{"compound": "B1 calcium monoselenide", "method": "optB86b-vdW", "formation energy from the elements [eV atom⁻¹]": -2.1, "measured": "formation enthalpy -368.2 kJ/mol (single crystal, 298 K)"}
{"compound": "trigonal strontium digermanide", "method": "RPBE", "formation energy from the elements [eV atom⁻¹]": -0.5}
{"compound": "full-Heusler GaFeCo2", "method": "BLYP", "formation energy from the elements [eV atom⁻¹]": -0.1, "measured": "formation enthalpy -103 kJ/mol, or -0.267 eV per atom (give or take 0.027, at 298 K, by direct synthesis calorimetry)"}
{"compound": "CeB6", "space_group": "Pm-3m", "method": "revPBE", "formation energy from the elements [eV atom⁻¹]": -0.5, "measured": "formation enthalpy -351.6 kJ/mol (298 K)"}
{"compound": "caesium antimony bromide", "space_group": "P-3m1, #164", "method": "r²SCAN-L", "formation energy from the elements [eV atom⁻¹]": -1.3}
{"compound": "CdEuGeSe4", "space_group": "Ama2, #40", "method": "DFT (r2SCAN)", "formation energy from the elements [eV atom⁻¹]": -1.0}
{"compound": "AgAsSe2", "space_group": "R-3m", "method": "PBE0", "formation energy from the elements [eV atom⁻¹]": -0.1, "measured": "AgAsSe2 (phase not stated): formation enthalpy -54.4 kJ/mol (298 K, EMF)"}
{"compound": "cobaltous carbonate", "space_group": "R-3c, #167", "method": "B3LYP", "formation energy from the elements [eV atom⁻¹]": -1.5, "measured": "formation enthalpy -713 kJ/mol (298 K)"}
{"compound": "LaSbS2Br2", "space_group": "P21/c, #14", "method": "HSEsol", "formation energy from the elements [eV atom⁻¹]": -1.5}
{"compound": "senarmontite (antimony sesquioxide)", "method": "vdW-DF2", "formation energy from the elements [eV atom⁻¹]": -1.5, "measured": "formation enthalpy -721 kJ/mol, or -1.49 eV/atom (β, cubic)"}
{"compound": "calcite-type cadmium(II) carbonate", "method": "revPBE+D3", "formation energy from the elements [eV atom⁻¹]": -1.3, "measured": "formation enthalpy -750.6 kJ/mol"}
{"compound": "L12 LaPd3", "space_group": "Pm-3m", "method": "vdW-DF-cx", "formation energy from the elements [eV atom⁻¹]": -0.8}
{"compound": "rock-salt NaCl", "method": "MACE-MPA-0 (a learned potential that was trained on PBE), at its own relaxed structure and not DFT's", "formation energy from the elements [eV atom⁻¹]": -1.8, "measured": "formation enthalpy -411.3 kJ/mol (cubic, 298 K)"}
{"compound": "C15 Ir2Sc", "method": "LAK", "formation energy from the elements [eV atom⁻¹]": -0.8, "measured": "formation enthalpy -198.9 kJ/mol, or -0.6872 eV/atom (powder, direct synthesis calorimetry)"}
{"compound": "chalcopyrite manganese germanium phosphide", "method": "DFT (r2SCAN)", "formation energy from the elements [eV atom⁻¹]": -0.3}
{"compound": "zinc-blende indium monoantimonide", "method": "BLYP", "formation energy from the elements [eV atom⁻¹]": -0.2, "measured": "formation enthalpy -30.5 kJ/mol (298.15 K)"}
{"compound": "antifluorite dimagnesium germanide", "space_group": "Fm-3m, #225", "method": "BEEF-vdW", "formation energy from the elements [eV atom⁻¹]": -0.2, "measured": "formation enthalpy -115 kJ/mol"}
{"compound": "ordered Ba0.6Sr0.4TiO3", "space_group": "C2/m, #12", "method": "BEEF-vdW", "formation energy from the elements [eV atom⁻¹]": -3.2}
{"compound": "monoclinic sodium metathioantimonite", "space_group": "C2/c, #15", "method": "vdW-DF3-opt2", "formation energy from the elements [eV atom⁻¹]": -0.7}
{"compound": "TiCu2Rb2S4", "space_group": "P42/mcm, #132", "method": "revPBE", "formation energy from the elements [eV atom⁻¹]": -1.0}
{"compound": "Rb2Zn3Se4O12", "space_group": "P21/c, #14", "method": "r²SCAN+rVV10", "formation energy from the elements [eV atom⁻¹]": -1.4}
{"compound": "P2Se5", "space_group": "P21/c", "method": "vdW-DF2", "formation energy from the elements [eV atom⁻¹]": 0.0}
{"compound": "pyrite-type zinc disulfide", "method": "DFT-PBE", "formation energy from the elements [eV atom⁻¹]": -0.4}
{"compound": "zinc-blende copper monoiodide", "method": "BEEF-vdW, with its ensemble's spread", "formation energy from the elements [eV atom⁻¹]": -0.2, "measured": "formation enthalpy -67.8 kJ/mol (marshite, 298 K)"}